Computed values

- CaCdC₂O₆ (space group R3̄, no. 148): PBEsol unit cell dimension a 4.987 Å, length of lattice vector c 16.49 Å, density 3.823 g/cm³, average nearest-neighbor distance ⟨dNN⟩ 1.500 Å, distance from calcium to the closest atom in its first coordination shell 2.342 Å, distance from calcium to the furthest atom in its first coordination sphere 2.342 Å
- In6P2As3Sb (space group P3m1): PBEsol cell volume per atom 22.7 A^3/atom
- PbGe₂C (space group P3m1, no. 156), -3% biaxial strain in the (0001) plane, other dimensions held: rev-vdW-DF2 (remark: doubtful) E_strain 26.08 meV per atom
- HgMnS2 (space group Cm): PBE net magnetic moment μ 0.00 Bohr magnetons per atom
- W₃MoSe₈ (space group P6̄m2, no. 187), -1% biaxial strain in the (0001) plane: PBE+D3(BJ) cell volume per atom 19.5 A^3/atom
- SbNbO4 (space group Cmmm): revPBE computed band gap Eg 0.42 eV; vs experimental value: SbNbO4 (Pna21): band gap = 3.1 eV (powder, diffuse reflectance)
- ScInN₂ (space group P4/mmm, no. 123): rSCAN C33 316.2 GPa, C44 142.8 GPa
- ZrHf3O8 (space group I-42d): MACE-MPA-0 (machine-learned potential) bulk modulus K 162 GPa